W3Ni2CP [Fd-3m, cubic] was studied in r2SCAN meta-GGA, where its theoretical band gap equals 0.00 eV.
Within HSE06 hybrid DFT, Al2V4O9 [P321, trigonal] is found to have a theoretical band gap of 1.56 eV.
Within HSE06 hybrid DFT, ScAlO3 perovskite is found to have a theoretical band gap of 6.62 eV.
CaTa2O6 [Pnma, orthorhombic] was studied in HSE06 hybrid DFT, where its theoretical band gap equals 5.12 eV. In the lab, CaTa2O6 (phase not stated) shows a band gap of 4.0 eV.
Mg3Al2As4 [P-42m] was studied in HSE06 hybrid DFT, where its theoretical band gap equals 0.91 eV.
Within r²SCAN+U, CoFe7Si4O16 [Pc, monoclinic] is found to have a theoretical band gap of 2.49 eV.
Within DD-r²SCANH with spin-orbit coupling, BaSrW2O8 [I-4] is found to have a theoretical band gap of 7.63 eV.
NaGdCd10O8S4 [P1, triclinic] was studied in HSE06 hybrid DFT, where its theoretical band gap equals 1.47 eV.
α-SrTa2O6 was studied in HSE06 hybrid DFT, where its theoretical band gap equals 4.86 eV. In experiments on it, the band gap is 4.4 eV (powder, diffuse-reflection absorption spectroscopy).
Within r²SCAN+U, FeAl(AsO4)2 [C2] is found to have a theoretical band gap of 3.58 eV.
Within DD-r²SCANH with spin-orbit coupling, LiPa3O8 [Pm-3m, cubic] is found to have a theoretical band gap of 4.43 eV.
La3YO5Te [P3m1, trigonal] was studied in HSE06 hybrid DFT, where its theoretical band gap equals 1.87 eV.
Within HSE06 hybrid DFT, Ga4Al2O7 [Cmc21, orthorhombic] is found to have a theoretical band gap of 4.17 eV.
Within HSE06 hybrid DFT, Zr2N2Te [I4/mmm, tetragonal] is found to have a theoretical band gap of 0.35 eV.
Within HSE06 hybrid DFT, Ag3Mg2TaO6 [C2/m] is found to have a theoretical band gap of 2.93 eV.
Sr2SF2 [P-3m1, trigonal] was studied in HSE06 hybrid DFT, where its theoretical band gap equals 4.66 eV.
Within G0W0 with spin-orbit coupling, ZnGa2SnAs4 [I-42m, tetragonal] is found to have a theoretical band gap of 0.95 eV.
Ag2HgSnS4 [I-4, tetragonal] was studied in r²SCAN+rVV10, where its theoretical band gap equals 0.41 eV. In the lab, Ag2HgSnS4 (wurtzite-stannite, Pmn21) shows a band gap of 1.32 eV.
Within r²SCAN+U, CuNi16IrO18 [P312] is found to have a theoretical band gap of 1.11 eV.
CdGe2O5 [Pbam, orthorhombic] was studied in HSE06 hybrid DFT, where its theoretical band gap equals 3.74 eV.
Cu2BeSiTe4 [Pc, monoclinic] was studied in HSE06 hybrid DFT, where its theoretical band gap equals 1.31 eV.
CaNb2O4 [Pbcm] was studied in r2SCAN meta-GGA, where its theoretical band gap equals 1.62 eV.
K3BaTcSb3F24 [Pmm2, orthorhombic] was studied in HSE06 hybrid DFT, where its theoretical band gap equals 3.72 eV.
Within r2SCAN meta-GGA, YMg3BeB15 [Pm, monoclinic] is found to have a theoretical band gap of 0.00 eV.
SrCoAs [P213, cubic] was studied in HSE06 hybrid DFT, where its theoretical band gap equals 1.23 eV.
Within HSE06 hybrid DFT, Mg2RhAgSb2 [I-42d, tetragonal] is found to have a theoretical band gap of 0.00 eV.
Within HSE06 hybrid DFT, LiAgGa2O4 [Pc] is found to have a theoretical band gap of 2.60 eV.
Within HSE06 hybrid DFT, AgBe2Au3O8 [P21/m, monoclinic] is found to have a theoretical band gap of 2.24 eV.
NaGe30MoTe8Se24 [R3m] was studied in r²SCAN+rVV10, where its theoretical band gap equals 0.00 eV.
Within r²SCAN+rVV10, CsLa2AgTe4 [P21/c, monoclinic] is found to have a theoretical band gap of 1.67 eV.
Within DD-RSH-CAM with spin-orbit coupling, TlIn2F7 [C2/m, monoclinic] is found to have a theoretical band gap of 6.78 eV.
MgCdGe2As4 [I-4, tetragonal] was studied in HSE06 hybrid DFT, where its theoretical band gap equals 1.11 eV.